## intermetallic Ru$_{7}$Pt (Fmm2)
GGA-PBEsol results
compression modulus: 342 GPa

## Hg$_{5}$MgSe$_{2}$Te$_{4}$ (P3m1)
MACE-MPA-0 (machine-learned potential) results
compression modulus: 36 GPa

## rhombohedral KRb2YI6 (R-3, no. 148)
PET-OMat-S (machine-learned potential) results
compression modulus: 9 GPa

## ordered Hg$_{0.2}$Zn$_{0.8}$S$_{0.2}$Se$_{0.8}$ (R3m)
Stillinger-Weber (force field) results
compression modulus: 65 GPa

## ordered Mg$_{0.8}$Zn$_{0.2}$O (Immm)
rigid-ion Morse (force field) results
compression modulus: 172 GPa

## intermetallic CuIr$_{3}$ (Cmmm)
HSE results
compression modulus: 318 GPa

## ZnGePSb (Cc)
CAM-B3LYP results
compression modulus: 68 GPa

## gallium orthovanadate (GaVO$_{4}$) (Cmcm)
PBEsol+U results
compression modulus: 103 GPa

## scandium orthovanadate (ScVO$_{4}$) (P2/c)
GGA-PBEsol results
compression modulus: 165 GPa
lab value: ScVO4 (zircon, I41/amd): bulk modulus 178 GPa (300 K, high-pressure powder XRD)

## intermetallic Ta$_{2}$Nb$_{3}$Mn (R$\bar{3}$m)
GGA-PBEsol results
compression modulus: 205 GPa

## HgP$_{2}$ (mercury phosphide) (Pna2$_{1}$)
PET-OMat-S (machine-learned potential) results
compression modulus: 54 GPa

## intermetallic Y$_{2}$RhCdAl$_{4}$ (Amm2)
GGA-PBEsol results
compression modulus: 93 GPa